At the SevenNet-0 (machine-learned potential) level, HfWN2 in P-6m2 (+2.4% biaxial strain in the (0001) plane) shows a strain energy E_s of 11.96 meV atom⁻¹ and a direction-averaged in-plane stress σ_ip (positive for tension) of 6.446 GPa.

At the DFT (PBEsol) level, hexagonal Mg2Ni in P6222 shows a mean atomic volume of 16.6 Å³ per atom. Experiment gives it a volume of 17.25 Å³/atom (diffraction).

At the HSE06@PBE level, C7Si in P3m1 shows a computed minimum vertical band gap of 4.358 eV.

According to r2SCAN meta-GGA, α-ThSi2-type LaSi2 (+4.5% shear strain between [110] and [001]) has a computed bandgap of 0.00 eV. Experimentally, unstrained LaSi2 (I41/amd) has a band gap of 0 eV (a metal, no gap).

According to PET-MAD-S 1.6 (machine-learned potential), CdZnSSe in Pmm2 (-1.6% uniaxial strain along [001]) has a mean atomic volume of 23.8 Å³ per atom.

At the PBEsol+D3 level, rhombohedral MgZnO2 in R-3m, No. 166 (+1% uniaxial strain along [11-20]) (remark: without LO-TO splitting) shows a highest optical phonon frequency at Γ of 630 1/cm.

According to MACE-MPA-0 (machine-learned potential), orthorhombic FeCoB in Ima2, No. 46 (+1.5% biaxial strain in the (001) plane) has a strain energy E_s of 5.782 meV atom⁻¹ and a direction-averaged in-plane stress σ_ip (positive for tension) of 6.875 GPa.

At the DFT (PBE) level, Ga2NP in P-4m2 (remark: doubtful) shows a hole effective mass m_h* harmonically averaged over directions of 0.168 mₑ.